Computed values

Calculations on CaSeO4 [I41/a] with PBEsol, with HSE06's band energies yield an acoustic-mode share of the resistance to electron transport, to the nearest 5 percent of 0.00 %, a momentum relaxation time τm of electrons of 13 fs, an electron mobility μe along the most favorable axis, from full electron–phonon matrix elements of 41 cm² V⁻¹ s⁻¹, a magnitude of the Seebeck coefficient at an electron concentration of 10¹⁸ cm⁻³ in that model of 370 μV/K, an electron density-of-states effective mass (HSE06) of 0.53 m_0 and an in-plane (basal) mobility of electrons in a uniaxial crystal of 41 cm² V⁻¹ s⁻¹. Calculations on Ga₂Cr₄CN [P3̄m1] with r²SCAN, from the optical spectrum yield an intraband plasma energy ħω_p of 1.89 eV. With r2SCAN, we obtain for barium metatantalate [Fm3̄m] a G of 127 GPa and a Young's modulus (Y) of 319 GPa. With r2SCAN, we obtain for the nickel tin antimonide Ni₄SnSb₁₂ [Im3̄] a signed spin polarisation of the current (majority +, minority −) of 0.00 %, a smallest principal plasma frequency of 3.85 eV, a largest principal plasma frequency of 3.85 eV, a ρλ of 17.3 10⁻¹⁶ Ω m², a resistivity–mean free path product along the most favorable axis of 17.3 10⁻¹⁶ Ω m² and a highest ρλ among the transport axes of 17.3 10⁻¹⁶ Ω m². Calculations on Na₅P₃O₁₀·6H₂O [P1̄] with r²SCAN+rVV10 yield a G of 15 GPa and a Young's modulus (Y) of 39 GPa. Calculations on RaMn₂O₉P₂ [C2] with r²SCAN+U (remark: the magnetic order is undecided) yield a magnetic moment of 0.57 μB per atom. Calculations on DySbTe₃ [R3m] with r²SCAN+rVV10 yield a mass per unit volume of 6.67 g cm⁻³ and a signed distance to the hull of all other phases (positive above) of 28 meV atom⁻¹. Calculations on the zinc manganese niobium oxide Zn₂Mn₂Nb₂O₉ [P3̄c1] with r2SCAN yield an atomic volume of 11.3 Å3/atom. In experiments on Zn2Mn2Nb2O9 (P3c1), the volume is 11.46 Å³/atom (diffraction). Calculations on BaLaGa3O7 [Cmm2] with r2SCAN yield a hydrostatic piezoelectric strain constant of 2.4 pC/N, a minimum principal piezoelectric strain coefficient for a field along the polar axis of -1.0 pC/N, a max. piezoelectric shear coefficient d_shear of 15.9 pC/N and a largest squared coupling factor of the thickness-shear mode of 6.24 %. Calculations on CuAg₂AsS₄ [I4̄] with r²SCAN, of the electrons alone, at long wavelengths yield an optical anisotropy Δn of 0.095 and a n of 3.156. With r2SCAN, we obtain for NaPt₅Be₄ intermetallic [Pmmm] a bulk modulus B of 81 GPa. Calculations on the yttrium molybdenum nitride YMoN₂ [Pnma] with r2SCAN yield a mass per unit volume of 7.37 g cm⁻³, a signed distance to the hull of all other phases (positive above) of -60 meV atom⁻¹, a cohesive energy of the solid of 6.14 eV per atom and a DOS(EF) of 0.08 per eV per atom.